Compound & Space group & System & lab value & Method & Remark & Result \\
\hline
CuAlTe2 & I-42d & - & thermal conductivity = 0.032 W/(cm K) (chalcopyrite) & Boltzmann equation in r2SCAN+rVV10 & - & Wigner coherence term as a fraction of the total lattice thermal conductivity at 300 K (r2SCAN, Boltzmann transport) 1.00 %; max/min LTC anisotropy at 300 K (DFT-r2SCAN + BTE) 1.04; κ_lat along the lowest-conductivity axis (T = 300 K, BTE, r²SCAN) 10.69 W/(m·K); r2SCAN BTE mode-averaged phonon linewidth normalized by frequency at 300 K 0.95 %; average κL at 300 K (BTE, r2SCAN) 10.97 W/(m·K); orientationally averaged lattice contribution to the thermal conductivity for a crystallite size of 20 nm at 300 K (vdW-corrected r2SCAN) 2.25 W/(m·K) \\
NiGeTeO6 & P4_2nm, no. 102 & double counting: following, bands: r2scan, kelvin: 600, wavelength: 633 & - & r2SCAN+DMFT at 600 K with no U on the anions, paramagnetic, at long wavelengths & - & long-wavelength refractive index from DMFT 2.17 \\
A15 Nb3Sn & Pm-3n & - & density = 8.92 g/cm³ & r²SCAN & - & ρ 8.84 g/cc; ΔE vs. competing phases -69 meV atom⁻¹; E_coh per atom 5.83 eV per atom; total density of states (TDOS) at EF 1.38 per eV per atom \\
Ga4CuPt & P4/mmm, no. 123 & - & - & r²SCAN & - & B0 108 GPa \\
Na3LiTeO5 & P-1 & - & - & G0W0 with spin-orbit coupling & - & theoretical band gap 5.58 eV \\
Cu2CaSi2 & I4/mmm, no. 139 & (103)-oriented surface & - & GGA-PBEsol & - & electron work function 3.98 eV \\
Zr3Hf6N & Cmc2_1, no. 36 & (130)-oriented surface & - & r²SCAN & - & electron work function 3.14 eV \\
wurtz-kesterite SnZnLi2S4 & - & (010)-oriented surface & - & r2SCAN+rVV10 & - & valence band maximum below the vacuum level 6.49 eV \\
GeSi2O6 & C2/c, no. 15 & - & - & HSE & - & V/N 14.9 Å³ per atom \\
AgBSe2 & C2, no. 5 & - & - & r2SCAN+rVV10 & - & formation enthalpy -0.13 eV per atom \\
TaHfC2 & R-3m, no. 166 & - & - & r2SCAN+rVV10 & - & net spin moment 0.00 Bohr magnetons per atom \\
GdBa2O4 & I4/mmm, no. 139 & - & - & r²SCAN & - & theoretical band gap 0.00 eV \\
HfZr4O & C2/c & (11-3) surface & - & r²SCAN & - & surface energy σ 1.99 J/m² \\
AlZnGd3S7 & P6_3, no. 173 & - & - & r²SCAN & - & phonon mean free path at 50% cumulative lattice thermal conductivity at 300 K (BTE, r2SCAN) 26.8 nm; τ_4ph⁻¹/τ_tot⁻¹ for heat-carrying modes (r2SCAN-BTE, T = 300 K) 8.3 % \\
CaTiSiO5 & C2/c & - & density = 3.5 g/cm³ (titanite) & r2SCAN+rVV10 & - & ρ 3.57 g/cc; ΔE vs. competing phases -35 meV atom⁻¹; E_coh per atom 6.65 eV per atom \\
Fe7Mn & Pmmm, no. 47 & - & - & r2SCAN+DMFT at 600 K with a fixed double counting, paramagnetic, with an assumed rate for phonons & - & ρ(T = 600 K) calculated within DMFT 76 micro-ohm cm; thermopower S (DMFT, PM phase, 600 K) -1 μV/K \\
Sr3CrO6 & Cmc21 & - & - & r²SCAN & - & ρ 3.95 g/cc; ΔE vs. competing phases 82 meV atom⁻¹; E_coh per atom 5.23 eV per atom \\
TlSe-type InTe & - & (110)-oriented surface & - & r2SCAN+rVV10 & - & surface energy σ 0.29 J/m² \\
Al2ScGe & I4/mmm, no. 139 & - & - & isotropic Eliashberg theory in PBEsol & - & Tc (isotropic Migdal–Eliashberg) 0.0 K \\
Ba2Ir3O8 & C2/m & - & - & r²SCAN & - & theoretical band gap 0.27 eV \\
Rb3TeSe2 & P-62m & - & - & r2SCAN+rVV10 & - & ρ 3.65 g/cc; ΔE vs. competing phases 35 meV atom⁻¹; E_coh per atom 2.79 eV per atom \\
GaTb3O6 & Cmc2_1, no. 36 & - & volume = 13.64 Å³/atom (diffraction) & r2SCANh & - & V/N 13.4 Å³ per atom \\
TiNi2Si & P6_3/mmc, no. 194 & (0001)-oriented surface, spin polarization neglected & - & r²SCAN & - & surface energy σ 2.35 J/m² \\
Sc3Ge7 & Cmmm, no. 65 & (010)-oriented surface & - & r²SCAN & - & surface energy σ 0.82 J/m² \\
Fe2Co3Ga & P-3m1 & (0001) surface & - & r²SCAN & - & surface energy σ 2.52 J/m² \\
Ta2Zr2C3 & C2/m, no. 12 & - & - & r²SCAN & - & formation enthalpy -0.86 eV per atom \\
Mn13Cu11O32 & C2/m, no. 12 & - & - & r2SCAN+U & without scattering by electrons or spins & average lattice thermal conductivity of the isotopically pure crystal at 300 K (BTE, r2SCAN+U) 4.65 W/(m·K) \\
Hf3C2N & P-3m1 & - & - & G0W0@r2SCAN & - & G0W0 electron lifetime at 2 eV 10.4 fs; electron inelastic mean free path λ at 2 eV in the G0W0 approximation 10.3 nm; electron inelastic mean free path λ at 5 eV in the G0W0 approximation 1.61 nm; inelastic lifetime τ of 2 eV holes in the G0W0 approximation 16.9 fs; G0W0 hole inelastic mean free path at 2 eV 10.1 nm \\
LaOS & Cmce & - & - & r2SCAN+rVV10 & - & theoretical lowest direct bandgap 2.35 eV \\
tetragonal TiBaO3 & - & - & electronic permittivity = 5.4 & r²SCAN & - & ε∞ (r2SCAN) 5.45 \\
In3CdY4 & P4/mmm, no. 123 & - & - & r²SCAN & - & λ⟨ω²⟩ (r2SCAN, with any SOC correction) 39 meV²; α²F-weighted log-average phonon energy from r2SCAN, including any correction for SOC 10.0 meV \\
Cd5OS4 & I-4m2, no. 119 & - & - & HSE & - & V/N 23.3 Å³ per atom \\